Computed values

At the r²SCAN+D3(BJ)-ATM level, tetragonal Li₂MgZrO₄(100) [I4̄m2, #119] (film thickness 4.2 Å) shows an electron affinity of 1.15 eV.
According to r²SCAN, a thin (100)-oriented layer of VO₂ (thickness ≈ 9 Å, Se substituted for the outermost O) has a magnetic moment of 0.42 μB/atom.
At the GGA-PBEsol level, KCl(001) (film thickness 9.4 Å) shows an ionization potential of 6.23 eV. In the lab, KCl (Fm-3m) shows an ionisation energy of 8.72 eV (photoelectric threshold).
At the GGA-PBEsol level, K2NiF4 [I4/mmm] shows a largest spin moment on one atom of 1.537 μB. In the lab, it shows an ordered moment of 2 μB (K2NiF4 type, for Ni).
According to HSE06+D3(BJ), a thin (111)-oriented layer of Ag₂O (thickness ≈ 11 Å, S substituted for the outermost O) has an electron affinity of 4.19 eV.
At the HSE06@PBE level, trigonal LuF₃(112̄0) [P3̄m1, #164] (film thickness 3.9 Å) shows an electron affinity of 1.81 eV.
According to r²SCAN, a two-dimensional crystal of monoclinic W₂S₃Se [Cm, #8] (layer number N = 1) (remark: doubtful) has an electron affinity of 3.55 eV.
At the rev-vdW-DF2 level, substitutional Bi on the Se site (Bi(Se)) (next to 3 Ge) in rhombohedral GeSb₂Se₄ [R3m, #160] (1/16 substitution) shows a lattice constant a of 4.049 Å, a lattice constant c of 38.78 Å, a mean distance from the doped site to its 3 nearest neighbours of 2.859 Å and a change in volume per atom of 0.929 %.
At the PBE+D3(BJ) level, trigonal CdZnS₂(112̄0) [P3m1, #156] (film thickness 7.9 Å) (remark: doubtful: it includes the strain energy of another functional's geometry) shows a surface energy of 0.50 J/m2.
According to GGA-PBE, Si substituting for As in tetragonal Mn2As [P4/nmm] (1 in 8) has a substitution energy of -0.33 eV.
According to GGA-PBEsol, tetragonal NiFe(110) [P4/mmm, #123] (film thickness 5.1 Å) has a mean distance to the nearest neighbour of 2.412 Å, a distance between the film's outermost nuclei of 3.482 Å and a shortest distance between two atoms of 2.394 Å.
According to DFT-LDA, tetragonal LaHg [P4/mmm, #123] (with +3% equibiaxial strain applied parallel to (001)) has a density of states within about 0.4 eV of the Fermi level of 1.077 states/eV per atom.
According to PET-OMat-S (machine-learned potential), orthorhombic CdSb [Pbca, #61] has a volume of 30.2 Å³/atom. As measured, it has a volume of 28.46 Å³/atom (diffraction).
According to GGA-PBEsol, the (11-20) surface of 15R-ZnS [R3m] (5.7 Å film) has a surface energy of 0.55 J/m2.
At the GLLB-SC level, orthorhombic In₂Al₂P₃As [Amm2, #38] shows an electron effective mass of 0.32 m_e.
At the r²SCAN+rVV10 level, the (010) surface of Ta2VC3 [C2/c] (4.6 Å film) shows a work function of 4.27 eV.
At the PET-OMat-S (machine-learned potential) level, monoclinic AgCuS₂(010) [P2₁/c, #14] (film thickness 4.7 Å) shows a surface energy of 0.33 J/m2.
At the GGA-PBEsol level, rhombohedral Cs₂TiCl₃Br₃(112̄0) [R3m, #160] (film thickness 11.1 Å) shows a mean distance to the nearest neighbour of 2.660 Å, a distance between the film's outermost nuclei of 10.92 Å and a shortest distance between two atoms of 2.287 Å.
At the HSE06@PBE level, the (110) surface of AlSb [F-43m] (8.8 Å film) shows a calculated band gap of 1.33 eV. Measurements on bulk AlSb (F-43m) find a band gap of 1.58 eV (indirect).
At the rev-vdW-DF2 level, hexagonal BAs [P6₃/mmc, #194] shows a lattice constant a of 3.392 Å, a density of 3.846 g/cm³, a mean distance to the nearest neighbour of 1.958 Å and a mean spacing of the layers of 3.715 Å. Measurements on BAs (zincblende, F-43m) find a density of 5.22 g/cm³ (300 K).
At the GGA-PBEsol level, trigonal MoSiC₂ [P3m1, #156] shows a density of states within about 0.4 eV of the Fermi level of 0.396 states/eV per atom.
According to r²SCAN, tetragonal Li₂AuNiO₄(100) [I4̄m2, #119] (film thickness 8.6 Å) (remark: doubtful: it includes the strain energy of another functional's geometry) has a surface energy of 0.33 J/m2.
At the GGA-PBE level, 2H-SiC(101̄0) [P6₃mc, #186] (slab thickness 13.3 Å, H-passivated) (remark: doubtful: it includes the strain energy of another functional's geometry) shows a surface energy relative to the bulk and H2 molecules of -0.030 J/m².
According to PET-OMAD-S (machine-learned potential), tetragonal BeTa₂(101) [I4/mcm, #140] (film thickness 9.4 Å) has a surface energy of 3.00 J/m2.
According to GGA-PBE, GeO2 [P63/mmc] (remark: doubtful: it includes the strain energy of another functional's geometry) has a formation energy of -1.33 eV/atom. Experiment gives GeO2 (phase not stated) a formation enthalpy of -580 kJ/mol (298 K).
At the vdW-DF level, monoclinic HfZrS₄ [P2₁/m, #11] shows a calculated smallest direct gap of 0.943 eV.
At the GGA-PBE level, trigonal Mg₃ZnCd₂S₃Se₃ [P31m, #157] shows an electron effective mass of 0.15 m_e.
At the GGA-PBE level, tetragonal TlInTe₂ [I4/mcm, #140] shows a shear modulus (Hill average) of 10.84 GPa, a Young's modulus (Hill average) of 27.50 GPa, an elastic constant C11 of 29.19 GPa, an elastic constant C12 of 13.97 GPa, an elastic constant C13 of 11.00 GPa and an elastic constant C33 of 51.10 GPa.
According to r²SCAN, cubic Ru₂P(111) [Fm3̄m, #225] (film thickness 6.3 Å) has a work function of 4.65 eV.
According to GGA-PBEsol, beta1-NiZn(110) [P4/mmm, #123] (film thickness 7.5 Å) (remark: doubtful) has a work function of 4.58 eV.
At the GGA-PBEsol level, the neutral O self-interstitial (Oᵢ) in monoclinic CsH₂PO₄ [P2₁/m, #11] (periodic cell with 32 atoms) (remark: doubtful: the cell's symmetry or starting geometry may have kept it from a lower structure) shows a largest spin moment on one atom of 1.406 μB.
At the r²SCAN level, orthorhombic Ba₂CuO₃ [Immm, #71] (remark: doubtful: it includes the strain energy of another functional's geometry) shows a formation energy of -2.22 eV/atom.